cubic potassium silicofluoride (Fm-3m), [001] axis strained uniaxially by +1.6%
functional: PBE+D3
average volume per atom: 15 Å3/atom
observed: unstrained K2SiF6 (Fm-3m): volume 14.95 Å³/atom (298 K, diffraction)